With HSE06@PBE, we obtain for Pb3SSeTe in P3m1 a computed smallest direct gap of 0.618 eV.
With PBEsol, we obtain for Mg8TeS3Se4 in No. 166 a compression modulus of 66 GPa.
Experimentally, bulk MgGeO3 (Pbca) has an optical gap of 5.68 eV (polycrystal, 295 K, diffuse reflectance). With HSE06, we obtain for the (100) surface of MgGeO3 in C2/m (6.2 Å film) a computed bandgap energy of 5.39 eV.
Calculations on a two-dimensional (2D) nanosheet of Bi2Sb2SeTe5 with r2SCAN yield a unit-cell edge length a of 4.305 Å, a cell parameter along the b axis of 7.463 Å and a vertical distance between the top and bottom atoms of 7.485 Å.
With MACE-MPA-0 (machine-learned potential), we obtain for ordered Ga0.5Al0.5Sb in No. 8 a softest optical mode frequency at q = 0 (negative if unstable) of 44.27 cm-1.
In experiments on bulk ZrS2 (phase not stated), the band gap is 1.68 eV (indirect). Calculations on the (100) surface of ZrS2 in Pca21 (12.8 Å film) with r2SCAN+rVV10 yield a computed bandgap energy of 1.47 eV.
With MS2, we obtain for alpha-WSi2 (at a (001) biaxial strain of -3.6%) a DOS within ~0.4 eV of EF of 0.147 states/eV per atom.
Calculations on the ordered GaAs0.5P0.5 (0 1 0) surface in No. 8 (17.6-Å-thick slab) with PET-OMAD-S (machine-learned potential) yield an E_surf of 0.69 J/m2.
In experiments on WSSe (alloy, P63/mmc), the optical gap is 1.77 eV (1 layer, micro-photoluminescence peak). With LDA, we obtain for a two-dimensional (2D) nanosheet of WSSe in No. 164 (1-layer) a computed smallest direct gap of 1.799 eV.
With PBE, we obtain for MgCdHg3ZnTe6 in P1 a harmonic mean of the directional hole effective masses of 0.095 m_0.
With PBEsol, we obtain for Ba2SrPbTi4O12 in Cm a formation energy from the elements of -3.03 eV/atom.
With LDA, we obtain for a two-dimensional (2D) nanosheet of BiInTe3 in No. 12 (2-layer slab) (remark: doubtful: the cells may differ in a second way, such as a distortion that only some of them made, so their differences needn't come from the stated change) an electron affinity of 5.38 eV.
With PBE, we obtain for the wolframite-type InVO4 (0 1 0) surface (11.5-Å-thick slab) an electron affinity of 5.26 eV.
Calculations on Ga3InP3As in No. 1 with LDA yield a computed bandgap energy of 0.84 eV.
As measured, CdSe (wurtzite, P63mc) has an ionisation energy of 6.62 eV ((110) face, photothreshold). Calculations on the zincblende CdSe (1 1 0) surface in No. 216 (8.6-Å-thick slab) with PBEsol yield an ionization energy of 5.72 eV.
Calculations on ordered Mg0.25Cd0.75O in No. 38 with PET-MAD-S 1.6 (machine-learned potential) yield a volume of 15.7 Å^3/atom.
Calculations on Sr2Pt3O8 in No. 166 with WC yield a harmonic mean of the directional hole effective masses of 1.997 m_0.
With HSE06, we obtain for the CaC2 (0 0 1) surface in No. 139 (12.7-Å-thick slab) a computed smallest direct gap of 3.061 eV.
With PBEsol, we obtain for a film with its surfaces parallel to the (110) planes of HgTe (slab thickness of about 12 Å) a unit-cell edge length a of 4.604 Å, a cell parameter along the b axis of 6.510 Å, a mean distance to the closest neighbouring atom of 2.779 Å and a vertical distance between the top and bottom atoms of 9.641 Å.
Calculations on TaMoS4 in No. 187 (at a (0001) biaxial strain of +1%) with optB88-vdW yield a DOS within ~0.4 eV of EF of 0.340 states/eV per atom.
Calculations on a neutral H_i center in ordered Hf0.75Zr0.25O2 in No. 121 (24-atom supercell, referenced to the pure elements) with PBE yield a formation energy E_f of 2.88 eV.
With r2SCAN, we obtain for the Au2Ag (0001) surface in No. 164 (14.1-Å-thick slab) a mean distance to the closest neighbouring atom of 2.893 Å, a distance between the top and bottom atomic planes of the slab of 11.94 Å and a min. internuclear distance of 2.893 Å.
Calculations on a neutral Fe-on-Ni antisite in FeNiB2 in Amm2 (24-atom cell, from the pure elements) with PBE (remark: doubtful: it includes the strain energy of another functional's geometry) yield a formation energy E_f of -0.22 eV.
Calculations on a neutral v_Cd center (next to 1 S and 3 Se) in Cd4S2SeTe in No. 160 (periodic cell with 32 atoms) with PBEsol yield a computed largest spacing between adjacent energy levels near the Fermi level of 0.485 eV and a computed E_LUMO − E_HOMO of 0.000 eV.